First-principles data

When HfIrPdZn [F-43m] is calculated with r²SCAN, the spectral position of the reflectivity minimum is 480 nm and the reflectance at the dip is 35 %.
When Ca$_3$ZnMnO$_6$ [R$\bar{3}$c, #167] is calculated with r²SCAN+U, the average volume per atom is 12 A^3/atom.
When MgFeCrO$_4$ [P4$_1$22, #91] is calculated with r²SCAN+U, the effective hole mass parallel to the ab plane is 2.4 m₀ and the hole eff. mass (c direction) is 12 m₀.
We ran r²SCAN on UGa$_2$ [P6/mmm, #191] and found that its average volume per atom is 21 A^3/atom. In experiments on it, the volume is 20.52 Å³/atom (diffraction).
When Y$_3$Pd$_5$Al [Imma, #74] is calculated with r²SCAN, the average volume per atom is 19 A^3/atom.
We ran r²SCAN on Ti$_2$NbRu$_3$ [P4/mmm, #123] and found that its density of states at the Fermi level is 0.48 per eV per atom.
We ran r²SCAN on Co2ErGe2 [I4/mmm] and found that its cobalt electric field gradient (V$_{zz}$) is 2.06 ×10²¹ V/m², its EFG asymmetry parameter η at the Co site is 0.97, its abs(C$_Q$) for Co is 21.0 MHz, its highest zero-field quadrupole resonance frequency of the Co nuclei is 4.03 MHz, its germanium electric field gradient (V$_{zz}$) is 7.44 ×10²¹ V/m² and its EFG asymmetry parameter η at the Ge site is 0.06.
We ran r²SCAN on Sc$_3$NiCu$_2$ [Cmmm, #65] and found that its free-carrier plasma energy without interband screening is 4.89 eV, its minimum unscreened ħω_p over polarizations is 4.08 eV, its lowest plasmon frequency is 13.30 eV, its negative of the ratio of the real to the imaginary part of the permittivity at 633 nm is 0.29, its fraction of incident sunlight absorbed by an opaque specimen is 39 % and its T$_{vis}$ of a 10 nm film is 51 %.
When CsSb2Br7 [P-1] is calculated with r²SCAN+rVV10, the Sb–Br nearest-neighbor distance is 2.56 Å and the Cs–Br nearest-neighbor distance is 3.68 Å.
We ran r²SCAN on Al4IrNiY2 [Amm2] and found that its real part of the dielectric function at 633 nm is -1.6 and its absorptive part ε$_2$ of the complex permittivity for 633 nm light is 19.
When La$_2$Rh$_4$ZnSi$_3$ [P$\bar{4}$m2, #115] is calculated with r²SCAN, the Rh–Si nearest-neighbor distance is 2.43 Å, the Rh–Zn nearest-neighbor distance is 2.50 Å and the La–Rh nearest-neighbor distance is 3.17 Å.
When HfZr$_5$In$_6$ [Immm, #71] is calculated with r²SCAN, the N_5d(E$_F$) of Hf in states/(eV·Hf atom) is 0.90, the N_4d(E$_F$) of Zr in states/(eV·Zr atom) is 0.93, the N_5s(E$_F$) of In in states/(eV·In atom) is 0.024 and the N_5p(E$_F$) of In in states/(eV·In atom) is 0.18.
We ran r²SCAN+rVV10 on In$_4$GeSe$_4$ [Pa$\bar{3}$, #205] and found that its germanium electric field gradient (V$_{zz}$) is -0.31 ×10²¹ V/m², its EFG asymmetry parameter η at the Ge site is 0.00, its abs(C$_Q$) for Ge is 1.49 MHz and its highest zero-field quadrupole resonance frequency of the Ge nuclei is 0.248 MHz.
We ran r²SCAN on Sr$_2$MnPt$_3$Sn$_4$ [P$\bar{4}$m2, #115] and found that its density of states at the Fermi level is 0.41 per eV per atom.
We ran r²SCAN+rVV10 on C$_{14}$H$_{10}$O$_4$ [P2/c, #13] and found that its avg. Bader vol. (C) is 9.6 Å³, its avg. Bader vol. (H) is 5.4 Å³ and its avg. Bader vol. (O) is 17.1 Å³.
We ran r²SCAN+U on KBaUBr$_6$ [P$\bar{3}$1c, #163] and found that its potassium electric field gradient (V$_{zz}$) is 0.43 ×10²¹ V/m², its EFG asymmetry parameter η at the K site is 0.00, its abs(C$_Q$) for K is 0.627 MHz, its highest zero-field quadrupole resonance frequency of the K nuclei is 0.314 MHz, its barium electric field gradient (V$_{zz}$) is 4.54 ×10²¹ V/m² and its EFG asymmetry parameter η at the Ba site is 0.00.